Formula & Symmetry & Case & Functional & Remark & top zone-centre optical mode [cm-1] & expt. \\
\hline
LiI & Fm-3m & at 1 GPa & GGA-PBEsol & without LO-TO splitting & 185 & LiI (Fm-3m): highest zone-centre phonon 144 cm⁻¹ (film, far-infrared transmission) \\
CsCl-type MgTl & - & - & LDA & without LO-TO splitting & 152 & - \\
zinc-blende boron monophosphide & - & uniaxial strain ∥ [110]: -0.5% & GGA-PBEsol & without LO-TO splitting & 816 & unstrained BP (zinc blende, F-43m): highest zone-centre phonon 794 cm⁻¹ (300 K, Raman scattering) \\
α-caesium chloride & #221 & - & GGA-PBEsol & without LO-TO splitting & 94 & CsCl (Pm-3m): highest zone-centre phonon 101 cm⁻¹ (film, far-infrared transmission) \\
tetragonal TiAgAl$_{2}$ intermetallic & #119 & - & SevenNet-0 (machine-learned potential) & without LO-TO splitting & 284 & - \\
cubic Si$_{3}$NbN$_{4}$ & #221 & - & GGA-PBEsol & without LO-TO splitting & 541 & - \\
trigonal GaB$_{2}$P$_{3}$ & #156 & - & GGA-PBEsol & without LO-TO splitting & 751 & - \\
B2 MgY & - & uniaxial strain ∥ [110]: +1.6% & MEAM (force field) & without LO-TO splitting & 162 & - \\